formula  space group  case  theory  remark  V/N [A^3/atom]  expt.
molybdenum nickel germanide MoNiGe  P$\bar{6}$m2, #187  -  DFT-LDA  -  13.0  -
Pb$_{5}$HgSe$_{4}$Te$_{2}$  P$\bar{6}$m2, #187  -  r²SCAN  -  37.2  -
intermetallic CaAuCu  Imm2, #44  -  PET-OMAD-S (machine-learned potential)  -  19.6  -
cadmium platinum arsenide CdPt$_{5}$As  P4/mmm, #123  -  GGA-PBEsol  -  16.1  -
calcium oxide  F$\bar{4}$3m, #216  -  GGA-PBEsol  -  17.4  CaO (Fm-3m): volume = 13.92 Å³/atom (298 K, diffraction)
intermetallic Ta$_{5}$Zn  P$\bar{6}$2m, #189  -  r²SCAN  -  17.8  -
ordered Cd$_{0.2}$Hg$_{0.8}$Se$_{0.6}$Te$_{0.4}$  Imm2, #44  -0.8% biaxial strain in the (001) plane  GGA-PBEsol  -  30.8  -
magnesium silver indium selenide Mg$_{2}$AgInSe$_{4}$  Cm, #8  -  PET-MAD-S 1.6 (machine-learned potential)  -  27.1  -
Sc$_{6}$As$_{2}$PSe$_{3}$  C2/m, #12  -1.2% uniaxial strain along [100]  HSE03  -  19.8  -
B2 ScAl  Pm-3m  -  HSE  -  19.1  -
L12 NbCo3  Pm-3m  -  MACE-MPA-0 (machine-learned potential)  -  12.2  -
hafnium titanium molybdenum nitride HfTi$_{2}$MoN$_{4}$  P3m1, #156  -  revTPSS  -  10.1  -
NaCaCdInBr$_{6}$  R3, #146  -  r2SCAN+rVV10  -  31.2  -
gold boride Au$_{2}$B  Pnnm, #58  -  PET-MAD-S 1.6 (machine-learned potential)  doubtful: it relaxed to a cell whose proportions differ from the given one's by over 8%  15.4  -
InGaBP$_{3}$  P3m1, #156  -1% biaxial strain in the (0001) plane  HSE  -  18.7  -
zinc-blende HgSe  F-43m  -2% biaxial strain in the (111) plane  SCAN  -  28.5  unstrained HgSe (F-43m): volume = 28.07 Å³/atom (diffraction)
intermetallic W$_{2}$Mo$_{4}$RuAg  Pmmm, #47  -  PET-OMAD-S (machine-learned potential)  -  15.3  -
YLi5F8  I-4m2  -  HSE  -  10.1  -
intermetallic SrMg$_{4}$Sc  F$\bar{4}$3m, #216  -  r²SCAN  -  27.0  -
cupric oxide  F$\bar{4}$3m, #216  -  r²SCAN  -  11.1  CuO (C2/c): volume = 10.13 Å³/atom (diffraction)
BeZnS2  P-4m2  -1.5% uniaxial strain along [001]  GGA-PBEsol  -  16.5  -
L10 CoPt  P4/mmm  +2.4% uniaxial strain along [110]  GGA-PBEsol  -  13.0  unstrained CoPt (P4/mmm): volume = 13.34 Å³/atom (diffraction)
Se$_{4}$O$_{9}$  R$\bar{3}$, #148  -2% biaxial strain in the (0001) plane  rVV10  -  12.6  -
CsLi2As  R-3m  -  r²SCAN  -  27.3  -
Cd$_{5}$SnS$_{5}$Te  P3m1, #156  -  optB88-vdW  -  23.6  -
intermetallic LaAgGa$_{2}$Al  I$\bar{4}$m2, #119  -  DFT-LDA  -  19.4  -
Ba$_{3}$Mg$_{3}$SbAs$_{2}$H$_{3}$  R3, #146  -  r²SCAN  -  23.7  -
Cs$_{2}$KOI  P4/mmm, #123  -  r²SCAN  -  37.3  -
FrSr2F5  I4/mmm  -  r2SCAN+SOC  -  20.3  -
Pt3TeSe5  R3  -  rev-vdW-DF2  -  22.2  -
lead(II) oxide  P2$_{1}$3, #198  -  r²SCAN  -  19.7  PbO (P4/nmm): volume = 19.68 Å³/atom (77 K, diffraction)
cerium palladium antimonide CePdSb  P6$_{3}$/mmc, #194  -  HISS  -  24.8  -